crystal; symmetry; case; measured; method; remark; result
HfZrO4; -; thin film exposing the (010) face, about 10 Å thick (on the ordered crystal's own axes), with Se for the outermost O; -; GGA-PBEsol; -; ionization potential 6.48 eV
SnSi3C4; P-43m, no. 215; point defect N(C), 1 in 16; -; LDA; doubtful; "net spin moment of the cell 0.006 μB; largest spin moment on one atom 0.000 μB"
LiGaSe2; -; (11-20) film, about 8 Å thick (on the ordered crystal's own axes), with S for the outermost Se; -; HSE; -; calculated band gap 2.36 eV
TaNb3V2C6; C2/m, no. 12; -; -; GGA-PBEsol; -; "lattice constant a 10.18 Å; lattice constant b 3.084 Å; lattice constant c 8.701 Å"
HfSiC2; P3m1, no. 156; -; -; PET-MAD-S 1.6+D3(BJ) (machine-learned potential); -; lowest optical phonon at the zone centre (negative if imaginary) 46.16 cm⁻¹
FeCoNi2; Pmmm, no. 47; (110) slab, 4.0 Å film; -; PW91; -; magnetic moment 1.50 μB/atom
ScAlN2; R-3m, no. 166; (10-10) slab, 5.3 Å film; -; GGA-PBE; -; electron affinity 4.03 eV
Mg; R-3m; (0001) surface, 13.0 Å film; Mg (hcp, P63/mmc): work function = 3.84 eV ((0001) face); LDA; -; work function 3.84 eV
CdZrN2; R-3m, no. 166; -; -; PET-MAD-S 1.6 (machine-learned potential); -; formation energy -0.97 eV/atom
cinnabar (HgS); P3221, no. 154; (10-10) slab, 8.3 Å film; HgS (phase not stated): ionisation energy = 5.9 eV (photoelectric threshold); HSE; -; ionization potential 6.26 eV
NiAs-type MoN; P63/mmc, no. 194; -; MoN (P63mc): volume = 10.01 Å³/atom (diffraction); GGA-PBEsol; -; volume 9.8 Å³/atom
Ti3W3Al2C4; P-3m1, no. 164; -; -; LDA; -; density of states within about 0.4 eV of the Fermi level 0.418 states/eV per atom
HfRh3; Pm-3m, no. 221; neutral point defect V(Rh), 32-atom cell, Hf-rich; -; GGA-PBEsol; -; formation energy 1.72 eV
A15 Mo3Ga; -; neutral point defect V(Ga), 32-atom cell, Ga-rich; -; GGA-PBE; -; formation energy 3.33 eV
SrB6; Pm-3m, no. 221; (110) slab, 8.9 Å film; -; SCAN; doubtful: it includes the strain energy of another functional's geometry; surface energy 3.08 J/m2
RuPt; P4/mmm, no. 123; -; -; PET-OMat-S (machine-learned potential); -; energy of mixing from Pt and Ru in the Fm-3m structure 19.59 meV/atom
HfNbSnS6; P3m1, no. 156; point defect Cl(S) (site 5 of 6), 1 in 24; -; r²SCAN; doubtful: the average over energy may be far from the value at the Fermi level itself, and can even change the other way; density of states within about 0.4 eV of the Fermi level 0.204 states/eV per atom
Al; Fm-3m; -; volume = 16.60 Å³/atom (diffraction); LDA; -; volume 15.8 Å³/atom
Mn2CoNiP2; P21/m, no. 11; (010) slab, 6.8 Å film; -; revPBE; doubtful: it includes the strain energy of another functional's geometry; surface energy 1.82 J/m2
Ga2TeSe; P63mc, no. 186; 2D form, 1 layer; -; LDA; -; formation energy -0.39 eV/atom
W2Mo3; C2/m, no. 12; -; -; EAM (force field); -; volume 15.8 Å³/atom
Ge2SeTe; P21/m, no. 11; 2D form, 2 layers; -; rev-vdW-DF2; -; cleavage energy 0.41 J/m2
Pb2TeS; R-3m, no. 166; neutral point defect O(i), 28-atom cell; -; GGA-PBEsol; -; "calculated widest gap near the Fermi level 0.304 eV; calculated gap between filled and empty levels 0.304 eV"
PtSSe; P21/m, no. 11; 2D form, 2 layers; -; LDA; -; ionization potential 5.35 eV
HfNb8N9; Imm2, no. 44; close pair; -; PET-MAD-S 1.6 (machine-learned potential); -; interaction energy of the pair (negative for attraction) 0.111 eV
Cd2ZnS2Se; Imm2, no. 44; (100) slab, 6.1 Å film; -; PBEsol+D3(BJ); doubtful: it includes the strain energy of another functional's geometry; surface energy 0.68 J/m2
TiB; Pnma; -; -; revPBE; -; density of states within about 0.2 eV of the Fermi level 0.490 states/eV per atom
Al2O3; R-3, no. 148; (11-20) slab, 9.7 Å film; Al2O3 (phase not stated): mean surface energy = 0.905 J/m² (polycrystal); MS2; doubtful: it includes the strain energy of another functional's geometry; surface energy 1.90 J/m2
MoC; -; thin film exposing the (11-20) face, about 7 Å thick, with Si for the outermost C; -; LDA; -; density of states within about 0.2 eV of the Fermi level 0.600 states/eV per atom
WP; P-6m2; (11-20) surface, 4.8 Å film; -; PW91; doubtful: it includes the strain energy of another functional's geometry; surface energy 2.11 J/m2
huanzalaite (MgWO4); -; (001) slab, 7.5 Å film; -; GGA-PBE; -; ionization potential 6.93 eV
LiZrNbCu; Pmm2, no. 25; (010) slab, 6.5 Å film; -; GGA-PBE; -; "mean distance to the nearest neighbour 2.658 Å; distance between the film's outermost nuclei 5.196 Å; shortest distance between two atoms 2.460 Å"